Calculations on HfPtO₄ [Cmmm] with r2SCAN meta-GGA yield an enthalpy of formation of -2.16 eV/atom.
Calculations on LN-type zinc metastannate with r2SCAN+rVV10 yield a calculated band gap of 2.01 eV. Measurements on it find a band gap of 3.4 eV.
Calculations on Mn₂CaAs₂ [P3̄m1] (start: r²SCAN) with spin-polarised G0W0@r2SCAN (with PBE+U's spin-orbit coupling added) yield an E_g (r²SCAN+G₀W₀+SOC) of 0.85 eV, a splitting between majority- and minority-spin CBMs in r²SCAN-based G0W0 with spin-orbit interaction of 0.00 eV and a spin-orbit-corrected offset of the lowest empty d level above E_C in single-shot GW starting from r2SCAN of 0.00 eV.
Calculations on PdLi₂Ge [F4̄3m] with r2SCAN meta-GGA yield a logarithmically averaged phonon energy ħω_log of 14.5 meV, a London magnetic penetration depth of the defect-free crystal from r2SCAN of 32 nm, an intrinsic coherence length ξ_0 from r²SCAN of 815 nm, a relative width of the superconducting gap distribution on the Fermi surface (r2SCAN functional) of 24 % and an electron–phonon coupling constant times mean square phonon energy in r2SCAN of 228 meV².
With r2SCAN+D4, we obtain for SiNCl [Pmmn] an enthalpy of formation of -1.14 eV/atom.
With r2SCAN with independent particles and r2SCAN's gap, we obtain for CeSrN₂ [R3̄m] an IPA optical dielectric constant of 8.52 and a polarization anisotropy of the absorption onset of 0.18 eV.
Calculations on Na2InSn [P-6m2] with r2SCAN+rVV10 yield a width of the hyperbolic energy window of 0.05 eV, a chroma C* of 9, a L* of 75, a colour coordinate a* of -1, a b* value of -9 and a minimum principal-axis plasma energy ħω_p,min of 1.53 eV.
With r2SCAN meta-GGA, we obtain for YScGeH [I4/mmm] a mass density of 4.91 g/cm³, an E_coh of 4.39 eV/atom and a density of states at the Fermi level of 0.384 per eV per atom.
Calculations on ScCuP2 [P21/m] with r2SCAN meta-GGA yield a ρ(300 K) for 8 nm × 8 nm wire from r2SCAN of 49.1 micro-ohm cm.
With HSE06+D3, we obtain for InBiSe₂S [R3m] a calculated band gap of 1.11 eV.
With GW (G0W0@r2SCAN), we obtain for NaNbOF4 [C2] a calculated band gap of 7.53 eV.
With r2SCAN meta-GGA, we obtain for Ir₅Lu₆Li₁₆Na₉ [P4/mmm] a width of the hyperbolic energy window of 0.00 eV, a chroma C* of 13, a L* of 92, a colour coordinate a* of -2, a b* value of 13 and a minimum principal-axis plasma energy ħω_p,min of 2.93 eV.
Calculations on Ba2Pt [P-3m1] with phonons alone in PBEsol, at 300 K yield an electronic mean free path ℓ at T = 300 K of 16.9 nm.
Calculations on LiSi5 [P-3m1] with r2SCAN+rVV10 yield a calculated band gap of 0.27 eV.
Calculations on ilmenite iron(II) titanate with r2SCAN meta-GGA yield a volume per atom of 10.3 Å³ per atom. Measurements on FeTiO3 (R-3) find a volume of 10.53 Å³/atom (diffraction).
With phonons alone in PBEsol, at 300 K, we obtain for silver subfluoride (Ag₂F) [P3̄m1] an electronic mean free path ℓ at T = 300 K of 16.9 nm.
With r2SCAN meta-GGA, we obtain for Bi₂Ag₂Ba [P4/nmm] a volume per atom of 29.4 Å³ per atom.
Calculations on TaTi₂N [R3̄m] with r2SCAN meta-GGA yield a mass density of 8.77 g/cm³, a decomposition energy ΔE_d (compound minus competing phases) of 47 meV/atom, an E_coh of 6.58 eV/atom and a density of states at the Fermi level of 0.76 per eV per atom.
Calculations on In2GaAlP4 [Pc] with r2SCAN meta-GGA yield an ε_∞ (r2SCAN) of 8.83.
With r2SCAN+rVV10, we obtain for Co₃Ta₂Si [P6₃/mmc] a largest atomic magnetic moment of 0.08 μB, a saturation magnetisation μ_0M_s of 0.06 T, a modulus of the electron spin polarization P(E_F) of 12 % and a magnetic energy difference ΔE = E_other − E_FM (lowest-energy other order) of 0.0 meV per magnetic atom.
With HSE06 hybrid DFT, we obtain for indium sulfide [I4₁md] a magnetic moment per atom of 0.00 μB/atom.
With phonons alone in r2SCAN, at 300 K, we obtain for NbTiB₄ [P6/mmm] an electron MFP at 300 K from r²SCAN of 16.0 nm.
With r2SCAN+rVV10, we obtain for Li₃NaN [P3m1] a magnetic moment per atom of 0.00 μB/atom.
Calculations on Zr₅Si₃B [P6₃/mcm] with r2SCAN meta-GGA yield a volume per atom of 17.5 Å³ per atom.